Calculations on Sc₃AlO (No. 194) with HSE12 yield a V/N of 17.0 Å³ per atom.
Calculations on NdNi₄Ag (No. 216) with GGA-PBEsol (remark: doubtful) yield a V/N of 13.8 Å³ per atom.
With r²SCAN, we obtain for Pb2Zn2S3Se (R3m) a V/N of 27.0 Å³ per atom.
Calculations on HfZr₂TiN₄ (No. 47) with BEEF-vdW yield a V/N of 11.5 Å³ per atom.
With PET-OMat-S (machine-learned potential), we obtain for CuAgAl₂Br₈ (No. 5) a V/N of 34.6 Å³ per atom.
Calculations on Ga₂GeTe (No. 122) with HSE yield a V/N of 26.8 Å³ per atom.
With HISS, we obtain for Nb₅Fe (No. 65) a V/N of 16.6 Å³ per atom.
With SevenNet-0 (machine-learned potential), we obtain for WAuSe4 (P2/m) (remark: doubtful: it relaxed to a cell whose proportions differ from the given one's by over 8%) a V/N of 23.7 Å³ per atom.
Calculations on Ba₂Mg₂AlGa₅ (No. 21) with HSE yield a V/N of 23.9 Å³ per atom.
With GGA-PBEsol, we obtain for Cs₂PbI₂At₂ (No. 139) (at 1.5 GPa) a V/N of 48.5 Å³ per atom.
With SG4, we obtain for W2MoSi (Ama2) a V/N of 14.6 Å³ per atom.
With GGA-PBEsol, we obtain for CaCu₄Cd (No. 216) a V/N of 15.1 Å³ per atom.
Calculations on Ba₄Pt (No. 221) with WC yield a V/N of 48.8 Å³ per atom.
Calculations on beta-Pt₂Si with HSE yield a V/N of 14.4 Å³ per atom. Experiment gives Pt2Si (I4/mmm) a volume of 15.49 Å³/atom (diffraction).
Calculations on Ti₆CSb (No. 148) with r²SCAN yield a V/N of 16.2 Å³ per atom.
With MS2, we obtain for MgPt₂In (No. 123) a V/N of 16.2 Å³ per atom.
With BLYP, we obtain for Be₂RuH₆ (No. 225) a V/N of 6.4 Å³ per atom.
Calculations on ThSi2-type YSi₂ (No. 141) with MS0 yield a V/N of 19.1 Å³ per atom. In experiments on YSi2 (P6/mmm), the volume is 17.71 Å³/atom (diffraction).
With optB86b-vdW, we obtain for LaNbGe (No. 129) a V/N of 23.2 Å³ per atom.
With PET-OMat-S (machine-learned potential), we obtain for CuSc₂CrO₆ (No. 12) (remark: doubtful: it relaxed to a cell whose proportions differ from the given one's by over 8%) a V/N of 11.2 Å³ per atom.
With PET-OMat-S (machine-learned potential), we obtain for FeGaSi (No. 216) a V/N of 14.2 Å³ per atom.
With vdW-DF3-opt1, we obtain for HfIrCu (No. 63) (+0.8% equibiaxial strain in (010)) a V/N of 15.9 Å³ per atom.
With GFN1-xTB (tight binding), we obtain for Pb₄CdSe₂Te₃ (No. 160) a V/N of 28.2 Å³ per atom.
With SevenNet-0 (machine-learned potential), we obtain for Cd₃Se₂Te (No. 156) (+1.5% equibiaxial strain in (0001)) a V/N of 32.5 Å³ per atom.
With r²SCAN, we obtain for TaSi2C3 (P63mc) a V/N of 11.6 Å³ per atom.
Calculations on ScIn₅N₆ (No. 115) with GGA-PBEsol yield a V/N of 15.3 Å³ per atom.
With r²SCAN, we obtain for ScBiO3 (R-3) (at 2 GPa) a V/N of 13.5 Å³ per atom. Measurements on ScBiO3 (C2) at ambient pressure find a volume of 13.73 Å³/atom (diffraction).
With SevenNet-0 (machine-learned potential), we obtain for AuCdAlS₃ (No. 8) a V/N of 23.4 Å³ per atom.
With LDA, we obtain for CoPt2Ni (P2/m) (+2.4% biaxial strain in the (001) plane) a V/N of 13.2 Å³ per atom.
Calculations on Au₂In (No. 139) with r²SCAN yield a V/N of 19.4 Å³ per atom.
Calculations on Cu₃VS₃Se (No. 160) (+1.5% [11-20] uniaxial strain) with B3LYP yield a V/N of 22.4 Å³ per atom.
With rev-vdW-DF2, we obtain for h-BN (P63/mmc) (+3.6% uniaxial strain along [1-100]) a V/N of 9.2 Å³ per atom. When unstrained BN (P63/mmc) is measured, the volume is 9.04 Å³/atom (diffraction).